NiCuAl in P3m1 by PET-OMat-S (machine-learned potential) (remark: without LO-TO splitting) -> highest phonon wavenumber at q = 0 (without LO–TO splitting) 337 cm-1
trigonal intermetallic TaMo2 in P-3m1, at the lattice parameters of WMo2 by PBEsol -> resistivity–mean free path product in the basal plane 7.311 10⁻¹⁶ Ω m², ρ0 × λ (∥ c) 6.651 10⁻¹⁶ Ω m²
layered CoLiO2 in R-3m, +1.5% biaxial (0001) strain at constant perpendicular cell length by PET-OMAD-S (machine-learned potential) (remark: without LO-TO splitting) -> highest phonon wavenumber at q = 0 (without LO–TO splitting) 581 cm-1 [experimental value: unstrained CoLiO2 (rhombohedral layered, R-3m): highest zone-centre phonon = 595 cm⁻¹ (Raman spectroscopy)]
graphite (C) in P63/mmc, -3% uniaxial deformation along [11-20] by rev-vdW-DF2 -> volume per atom 8.5 Å^3/atom [experimental value: unstrained C (P63/mmc): volume = 8.82 Å³/atom (diffraction)]
tetragonal KNa2CuO2 (potassium sodium copper oxide) in I4mm, under 8 GPa by GLLB-SC -> calculated lowest direct bandgap 4.855 eV
rock-salt HfN in Fm-3m, -1.2% biaxial strain in the (110) plane by PBEsol -> λe-ph 0.698, mean free path of electrons at room temperature 6.385 nm
rutile-type O2Ru, -1% uniaxial deformation along [001] by PBEsol -> bulk resistivity at room temperature 47.7 μΩ cm [experimental value: unstrained O2Ru (P42/mnm): resistivity = 36.1 μΩ cm (single crystal, 300 K)]
BAlN2 in P3m1 by PBEsol -> elastic stiffness constant C13 112.5 GPa, elastic stiffness constant C33 640.2 GPa, elastic stiffness constant C44 120.3 GPa, Poisson's ratio (Hill) 0.261, empirical-model Hv 21.71 GPa, longitudinal wave velocity of the polycrystalline aggregate 11.55 km/s
ZrNb3C4 in Pmmm by PET-MAD-S 1.6 (machine-learned potential) (remark: without LO-TO splitting) -> highest phonon wavenumber at q = 0 (without LO–TO splitting) 658 cm-1
rhombohedral Al4N3P in R3m by r2SCAN -> electronic density of states near the Fermi level (within about 0.2 eV) 0.090 states/eV per atom
zinc-blende CdTe, +1.6% uniaxial deformation along [110] by r2SCAN+D3(BJ) -> elastic strain energy 1.046 meV per atom, uniaxial stress (+ tensile, − compressive) 0.615 GPa
cubic perovskite CdCsF3, +1% equibiaxial strain in (001) by r2SCAN (remark: doubtful) -> hole effective mass (harmonic mean over directions) 1.012 m_e
NiB in Cmcm by LDA (VWN) -> electronic density of states near the Fermi level (within about 0.2 eV) 0.283 states/eV per atom, mean magnitude of the group velocity on the Fermi surface 4.783 10⁵ m/s
3R-AlCuO2 by PBEsol -> Hill-averaged shear modulus GH 82.27 GPa, modulus of elasticity (Hill average) 214.5 GPa, elastic stiffness constant C11 301.8 GPa, elastic stiffness constant C12 76.92 GPa, elastic stiffness constant C13 94.38 GPa
Zn4TeSe3 in P-43m by PBEsol -> longitudinal wave velocity of the polycrystalline aggregate 4.222 km/s, vt (polycrystal) 2.243 km/s, Debye temperature ΘD from the average sound velocity 259.5 K
cubic Li3As (lithium arsenide) in Fm-3m by PBEsol -> lowest zone-center optical phonon frequency (negative if imaginary) 191.9 cm-1
HfTiB2 in P4/mmm by r2SCAN -> volume per atom 12.9 Å^3/atom
PtCuAl4 in I422 by PBEsol -> calculated density 6.656 g/cc, average nearest-neighbor distance 2.561 angstrom, unit-cell edge length a 6.087 angstrom, c-axis lattice parameter 4.936 angstrom, mean distance between the platinum site and the 10 closest atoms 2.580 angstrom
trigonal C2Hf2NTa in P-3m1 by r2SCAN -> resistivity–mean free path product in the basal plane 10.98 10⁻¹⁶ Ω m², ρ0 × λ (∥ c) 23.30 10⁻¹⁶ Ω m², Poisson's ratio (Hill) 0.213, longitudinal wave velocity of the polycrystalline aggregate 6.358 km/s, vt (polycrystal) 3.838 km/s, Debye temperature ΘD from the average sound velocity 556.0 K
cubic BaPb3Se4 (barium lead selenide) in Pm-3m by PET-OMAD-S (machine-learned potential) -> B0 46 GPa
V3Co in Pm-3n by LAK (remark: doubtful: it includes the strain energy of another functional's geometry) -> enthalpy of formation -0.05 eV atom⁻¹
cubic Cs2I6Te in Fm-3m by LDA -> volume per atom 41.5 Å^3/atom
monoclinic Cd2SeTe in Cm by PBEsol -> volume per atom 31.1 Å^3/atom
tetragonal CN2Ti2V in I4mm by PBEsol -> resistivity–mean free path product in the basal plane 6.302 10⁻¹⁶ Ω m², ρ0 × λ (∥ c) 18.16 10⁻¹⁶ Ω m², Poisson's ratio (Hill) 0.222, longitudinal wave velocity of the polycrystalline aggregate 10.09 km/s, vt (polycrystal) 6.032 km/s, Debye temperature ΘD from the average sound velocity 949.0 K